trigonal ordered Cd$_{0.5}$Hg$_{0.5}$BeS$_2$ (P3m1, #156)
functional: DFT (PBE)
remark: doubtful
average ε$_∞$: 6.481
directionally averaged long-wavelength refractive index: 2.546

rhombohedral GeN$_2$Zn (R3m, #160), 2.5 GPa
functional: DFT (PBEsol)
a: 3.167 Å
unit-cell edge length c: 15.68 Å
density: 6.071 g/cm^3
mean nearest-neighbour distance: 1.865 Å
largest N–ligand distance in the first coordination shell: 2.064 Å
relative volume change: -1.469 %

tetragonal AsGa$_3$Sb$_2$ (I$\bar{4}$m2, #119)
functional: DFT (PBE)
V/N: 27.9 Å^3/atom

rhombohedral AlAsBN (R3m, #160), -2.25% biaxial (0001) strain at constant perpendicular cell length
functional: CHGNet 0.3.0 (machine-learned potential)
lowest zone-center optical phonon frequency (negative if imaginary): 115.2 cm-1

tetragonal Cd$_4$O$_4$PY (P4/mmm, #123)
functional: DFT (PBE)
bulk modulus B: 87 GPa

stannite CdCu$_2$GeSe$_4$ (I$\bar{4}$2m, #121)
functional: PBEsol0
theoretical minimum direct energy gap: 1.123 eV
experiment: band gap 1.29 eV (300 K)

orthorhombic O$_6$Si$_2$Sn (C222, #21), +3% biaxial (100) strain at constant perpendicular cell length
functional: HSE06@PBE
theoretical minimum direct energy gap: 4.611 eV

hexagonal Ge$_3$N$_8$Zr$_3$ (P$\bar{6}$, #174)
functional: DFT (PBEsol)
V/N: 14.7 Å^3/atom